First-principles data

r²SCAN run on AlZr2N MAX phase finished: room-temperature resistivity = 24.8 micro-ohm cm
LDA run on NaLaO2 (sodium lanthanum oxide) in No. 166 finished: volume per atom = 15.3 A^3/atom
PBE run on MgGeN2 (magnesium germanium nitride) in No. 166 finished: incompressibility = 188 GPa
HSE06 run on ordered Ge0.25Si0.75 in No. 115, under +1.5% shear between [110] and [001] finished: calculated smallest direct gap = 1.351 eV
PBE run on TiTaGe2Si2 in No. 22 finished: calculated E_gap = 0.00 eV
PET-OMat-S (machine-learned potential) run on B2 LaMg in No. 221, +1% strain applied along the [001] axis finished: strain energy = 0.107 meV atom⁻¹, uniaxial stress σ (positive in tension) = 0.119 GPa
GW (G0W0 from LDA) run on ordered In0.5Al0.5P in No. 115 finished: calculated E_gap = 2.29 eV; vs experiment: In0.5Al0.5P (alloy, F-43m): smallest direct gap 2.69 eV (film, 5 K)
B3LYP run on B3 beryllium selenide finished: calculated smallest direct gap = 6.089 eV; vs experiment: smallest direct gap 5.5 eV (zincblende, direct gap at zone centre)
PET-OMat-S (machine-learned potential) run on L10 CuNi finished: volume per atom = 11.2 A^3/atom
PBE run on A15 trimolybdenum silicide finished: density of states within about 0.2 eV of the Fermi energy = 0.491 states/eV per atom
PBEsol run on rock-salt magnesium selenide finished: electron effective mass m* = 0.29 m_0
PET-OMat-S (machine-learned potential) run on HfTiN in Pmn21 finished: volume per atom = 14.0 A^3/atom
PET-OMAD-S (machine-learned potential) run on ordered Cd0.5Zn0.5O in No. 156 finished: stiffness matrix element C44 = 19.70 GPa, νH = 0.397, vL (polycrystal) = 4.884 km/s, transverse wave speed cT in a polycrystalline solid = 2.021 km/s, Debye characteristic temperature from elastic data = 283.5 K
PET-OMAD-S (machine-learned potential) run on Al3PSb2 in No. 156 finished: volume per atom = 26.0 A^3/atom
PBE run on antifluorite potassium sulfide finished: volume per atom = 34.8 A^3/atom; vs experiment: volume 33.65 Å³/atom (diffraction)
PBE run on TaW2 in I4/mmm finished: density of states within about 0.2 eV of the Fermi energy = 0.377 states/eV per atom, Fermi velocity averaged over the Fermi surface = 8.279 10⁵ m/s